Simulation summary

Compound  Space group  Case  observed  Method  Remark  Result
ordered Sn$_{1.5}$Ge$_{0.5}$C  P3m1  -  -  PET-OMAD-S (machine-learned potential)  -  volume 19.6 Å³ per atom
alpha-Sn  Fd-3m  at 1.5 GPa  Sn (Fd-3m) at ambient pressure: volume 34.19 Å³/atom (diffraction)  r2SCAN+rVV10  -  volume 33.8 Å³ per atom
ordered Hf$_{0.5}$Zr$_{0.5}$S$_2$  P$\bar{3}$m1  -  -  PBE0@PBE  -  theoretical smallest direct gap 3.256 eV
V$_2$CrN$_3$  Immm  -  -  SevenNet-l3i5 (machine-learned potential)  without LO-TO splitting  highest zone-center phonon frequency 501 cm⁻¹
LiAg  P3m1  [11$\bar{2}$0] axis strained by +3%, remaining dimensions unchanged  -  PET-OMat-S (machine-learned potential)  -  energy relative to the unstrained cell 2.668 meV/atom; uniaxial stress, positive in tension 1.573 GPa
ordered Si$_{2.5}$Ge$_{0.5}$N$_4$  Cc  -  -  GGA-PBE  -  formation energy -0.92 eV per atom
BaAl$_2$HfO$_6$  R32  -  -  SevenNet-l3i5 (machine-learned potential)  without LO-TO splitting  highest zone-center phonon frequency 723 cm⁻¹
HfZr$_2$VN$_4$  P4mm  (001) plane strained biaxially by +1%  -  MACE-MPA-0 (machine-learned potential)  -  volume 11.6 Å³ per atom
ZnAl2O4 spinel  Fd-3m  -0.8% uniaxial strain along [001]  -  GGA-PBEsol  -  theoretical band gap 3.87 eV
La$_2$ScAlO$_6$  P4/mmm  -  -  GGA-PBE  -  formation energy -3.28 eV per atom
Pb$_2$HfSnO$_6$  P4/mmm  -  -  r²SCAN  doubtful: it includes the strain energy of another functional's geometry  formation energy -2.24 eV per atom
InScO$_3$  R$\bar{3}$c  -  -  GGA-PBE  -  mean electron effective mass 0.34 electron masses
RuPdNi$_2$Ge$_4$  Pm  (001) plane strained biaxially by +1.5%  -  BLYP  -  volume 16.2 Å³ per atom
ordered Sn$_{0.1}$Si$_{0.4}$Ge$_{0.5}$  I$\bar{4}$  +0.8% axial strain in the [001] direction  -  r²SCAN  -  hole mass (harmonic mean over directions) 0.145 m_e; energy relative to the unstrained cell 0.456 meV/atom; uniaxial stress, positive in tension 0.883 GPa
In$_2$AlP$_2$As  P3m1  -  -  r²SCAN  -  theoretical smallest direct gap 1.117 eV
AuHO$_2$  -  two-dimensional crystal  -  HSEsol  doubtful  electron affinity 4.63 eV